{"compound": "WRu2Pt", "space_group": "Amm2", "system": "-2% biaxial strain in the (001) plane", "method": "HSE06", "electronic DOS in a window of about ±0.2 eV centered on the Fermi energy [states/eV per atom]": 0.424}
{"compound": "Ga2AlB2As5", "space_group": "Cm", "system": "+1% biaxial strain in the (010) plane", "method": "PBEsol", "remark": "doubtful: the gap is so narrow that the bands may be inverted", "m_e* [m_0]": 0.32}
{"compound": "ScTeCl", "space_group": "Pmmn", "method": "rev-vdW-DF2", "lowest Γ-point phonon frequency excluding acoustic modes (imaginary reported as negative) [1/cm]": 54.66}
{"compound": "Ag2Al", "space_group": "C2/c", "method": "PET-OMAD-S (machine-learned potential)", "mean atomic volume [Å³/atom]": 16.0}
{"compound": "MnIr4CuGe2", "space_group": "P4/mmm", "method": "GAM", "remark": "not the ground state; doubtful", "total magnetic moment per atom [μ_B/atom]": 0.00}
{"compound": "OsCl4", "space_group": "Cmmm", "system": "-1% biaxial strain in the (001) plane", "method": "GW (G0W0 from r2SCAN)", "computed VBM–CBM gap [eV]": 2.26}
{"compound": "C4H8I4Sn", "space_group": "P-421c", "system": "at 1.5 GPa", "method": "r2SCAN+D3(BJ)", "volume change [%]": -9.500}
{"compound": "MoAu3Te4", "space_group": "P-43m", "system": "on the lattice of MoCu3Te4", "method": "HSE06", "electronic DOS in a window of about ±0.2 eV centered on the Fermi energy [states/eV per atom]": 0.165, "spin polarization near the Fermi level [%]": 80.72, "largest single-site spin moment (m_max) [μB]": 1.395}
{"compound": "NOCl", "space_group": "Pnma", "method": "rVV10", "B_0 [GPa]": 15}
{"compound": "C3H3ClN2O3", "space_group": "P21/m", "method": "r2SCAN+D3(BJ)", "computed VBM–CBM gap [eV]": 3.38}
{"compound": "Y2IrPd3", "space_group": "R-3m", "method": "HSE06", "mean atomic volume [Å³/atom]": 18.4}
{"compound": "Ba4CdO5", "space_group": "I4/m", "method": "rSCAN", "remark": "doubtful", "hole effective mass m_h* harmonically averaged over directions [m_0]": 1.281}
{"compound": "In5AlP4Sb2", "space_group": "Cm", "system": "+1% uniaxial strain along [010]", "method": "r2SCAN", "elastic strain energy [meV/atom]": 0.708, "σ_uniaxial (tensile > 0) [GPa]": 0.825}
{"compound": "GaBN2", "space_group": "Pmma", "method": "rev-vdW-DF2", "mean atomic volume [Å³/atom]": 11.9}
{"compound": "dry ice (CO2)", "system": "at 4 GPa", "method": "rVV10", "mean atomic volume [Å³/atom]": 11.6, "measured": "CO2 (Pa-3) at ambient pressure: volume 14.82 Å³/atom (150 K, diffraction)"}
{"compound": "Pb5SnSe4Te2", "space_group": "Pm", "method": "PET-MAD-S 1.6 (machine-learned potential)", "formation energy from the elements [eV per atom]": -0.46}